With r2SCAN+rVV10, we obtain for BaMnSb$_2$ (I4/mmm) a largest single-site spin moment (m$_{max}$) of 4.105 μB. Experimentally, BaMnSb2 (I4/mmm) has an ordered moment of 3.95 μB (for Mn, at 4 K, by neutron diffraction, on a single crystal).

Calculations on nickeline (NiAs) (P6$_3$/mmc) with SevenNet-0 (machine-learned potential) yield a cell volume per atom of 14.4 Å³ per atom. As measured, it has a volume of 14.07 Å³/atom (diffraction).